Calculated properties

| Formula | Space group | Case | Method | Remark | Result | experiment |
|---|---|---|---|---|---|---|
| NiSi | - | (001) film, about 8 Å thick, with Al for the outermost Si | DFT (PBEsol) | doubtful | near-Fermi-level density of states (DOS, window half-width ≈ 0.2 eV) 0.406 states/eV per atom | - |
| baddeleyite (ZrO2) | - | neutral Zr vacancy (V_{Zr}), 24-site supercell, μ_Zr at the Zr-rich limit | DFT (LDA) | doubtful: it includes the strain energy of another functional's geometry | defect formation enthalpy ΔHf 17.74 eV | - |
| Al2B4P3N3 | C2 | - | DFT (PBEsol) | - | calculated bandgap 0.00 eV | - |
| B2 ScCu | No. 221 | - | MACE-MPA-0 (machine-learned potential) | - | volume 17.3 Å3/atom | volume = 17.26 Å³/atom (diffraction) |
| tetragonal InTe | I4/mcm | - | DFT (LDA) | - | enthalpy of formation -0.27 eV per atom | formation enthalpy = -17.2 kcal/mol (298 K) |
| (11-20) trigonal B2NP surface | No. 156 | 5.8 Å thick | DFT (LDA) | - | E_vac − E_CBM 4.69 eV | - |
| Te | - | slab cut parallel to the (0001) plane, thickness ≈ 14 Å, S substituted for the outermost Te | DFT (PBEsol) | - | near-Fermi-level density of states (DOS, window half-width ≈ 0.2 eV) 0.295 states/eV per atom | - |
| (010) MnP-type NiGe surface | - | 3.4 Å thick | DFT (LDA) | - | near-Fermi-level density of states (DOS, window half-width ≈ 0.4 eV) 0.647 states/eV per atom | - |
| HgB2CSi | Pmn21 | - | DFT (PBEsol) | - | near-Fermi-level density of states (DOS, window half-width ≈ 0.4 eV) 0.120 states/eV per atom | - |
| orthorhombic Cs4Cl3Br | No. 47 | substitutional I impurity at the Br site (I_{Br}), site fraction 1/4 | DFT (LDA) | - | energy of substitution 0.66 eV | - |
| MgSnSSe | R3m | (11-20) surface, 5.9 Å film | HSEsol | - | calculated direct band gap 2.576 eV | - |
| trigonal GeBi2Sb2Te7 | No. 156 | substitutional Sn impurity at the Bi site (Sn_{Bi}) (site 1 of 2), site fraction 1/6 | SevenNet-0 (machine-learned potential) | doubtful: it includes the strain energy of another functional's geometry | energy of substitution 0.00 eV | - |